Computed values

## ordered Si₀.₅Ge₀.₅O₂ [No. 65]
RPBE results
volume: 9.1 Å³ per atom

## Ti2PdZn [P4/mmm]
DFT (PBEsol) results
volume: 15.1 Å³ per atom

## Sb3As [R-3m], +1.5% biaxial strain in the (0001) plane
PET-OMAD-S (machine-learned potential) results
volume: 28.1 Å³ per atom

## hexagonal molybdenum(IV) telluride, -2% [11-20] uniaxial strain
rev-vdW-DF2 results
volume: 25.1 Å³ per atom
measured: unstrained MoTe2 (P63/mmc): volume = 24.96 Å³/atom (diffraction)

## Ta₄Ge₃C [No. 6]
PET-OMAD-S (machine-learned potential) results
volume: 15.8 Å³ per atom

## ordered Hg₀.₂₅Zn₀.₇₅S [No. 115]
Stillinger-Weber (force field) results
volume: 21.0 Å³ per atom

## TiReS4 [P-6m2]
PBE+D3(BJ) results
volume: 17.6 Å³ per atom

## In₃AuSn [No. 8]
MACE-MPA-0 (machine-learned potential) results
remark: doubtful: it relaxed to a cell whose proportions differ from the given one's by over 8%
volume: 25.8 Å³ per atom

## ordered Mg₀.₅Zn₀.₅O [No. 156], P3m1 chemical order, 33% hetero-pairs
SevenNet-0 (machine-learned potential) results
volume: 12.3 Å³ per atom

## ZrTi3MoN5 [R3m]
PET-OMat-S (machine-learned potential) results
volume: 10.2 Å³ per atom

## InGaSe2 [R3m]
PBE+D3(BJ) results
volume: 26.8 Å³ per atom

## SnGe2O6 [C222]
rigid-ion Morse (force field) results
volume: 19.2 Å³ per atom

## ordered Ba₀.₅Sr₀.₅Cd₂As₂ [No. 164]
PET-OMat-S+D3(BJ) (machine-learned potential) results
volume: 26.2 Å³ per atom

## α-Sn [Fd-3m]
DFT (PBE) results
volume: 36.8 Å³ per atom
measured: volume = 34.19 Å³/atom (diffraction)

## Ga3AsSb2 [I-4m2], +1.5% biaxial strain in the (001) plane
LAK results
volume: 29.0 Å³ per atom

## CaSnMoO₆ [No. 149]
DFT (PBEsol) results
volume: 13.3 Å³ per atom

## lithium zinc antimonide [No. 186], +2.4% [010] uniaxial strain
PET-OMat-S (machine-learned potential) results
volume: 20.9 Å³ per atom

## Ga3Al2PAs4 [R3m]
MACE-MPA-0+D3(BJ) (machine-learned potential) results
volume: 22.3 Å³ per atom

## ordered W₀.₅Mo₀.₅Ge₀.₅Si₁.₅ [No. 38], +1% [100] uniaxial strain
DFT (PBE) results
volume: 14.2 Å³ per atom

## ordered WGe₀.₅Si₁.₅ [No. 38], +1.5% equibiaxial strain in (100)
PET-OMAD-S (machine-learned potential) results
volume: 14.1 Å³ per atom

## LaPd₃B [No. 221], at 4 GPa
LAK results
volume: 17.4 Å³ per atom
measured: LaPd3B (Pm-3m) at ambient pressure: volume = 15.13 Å³/atom (diffraction)

## SnSiGeAs₄ [No. 3]
SevenNet-l3i5+D3(BJ) (machine-learned potential) results
volume: 24.2 Å³ per atom

## Ge2BiSbTeSe4 [Cm]
DFT (PBEsol) results
volume: 26.9 Å³ per atom

## AlBCSe [No. 156]
r2SCAN+rVV10 results
volume: 12.5 Å³ per atom

## ordered Sn₀.₀₆₂₅Si₀.₂₅Ge₀.₆₈₇₅ [No. 6]
MACE-MPA-0 (machine-learned potential) results
volume: 23.3 Å³ per atom

## MnFeCo₃Ni₃ [No. 115], at 12 GPa
DFT (PBEsol) results
volume: 10.0 Å³ per atom

## Fe₄RhCo₃ [No. 123]
r2SCAN meta-GGA results
volume: 12.0 Å³ per atom

## La₃Pb [No. 221]
r2SCAN+SOC results
volume: 32.6 Å³ per atom

## HfWMo2N4 [P3m1]
MACE-MPA-0 (machine-learned potential) results
volume: 10.6 Å³ per atom

## neodymium ferrite [No. 221], at 20 GPa
rigid-ion Morse (force field) results
remark: not the ground state
volume: 10.9 Å³ per atom
measured: NdFeO3 (Pnma) at ambient pressure: volume = 11.82 Å³/atom (293 K, diffraction)

## CoAg2Al3 [P3m1]
EAM (force field) results
remark: doubtful: it relaxed to a cell whose proportions differ from the given one's by over 8%
volume: 15.8 Å³ per atom

## Ti₃Si₃N₈ [No. 174]
DFT (PBEsol) results
volume: 12.1 Å³ per atom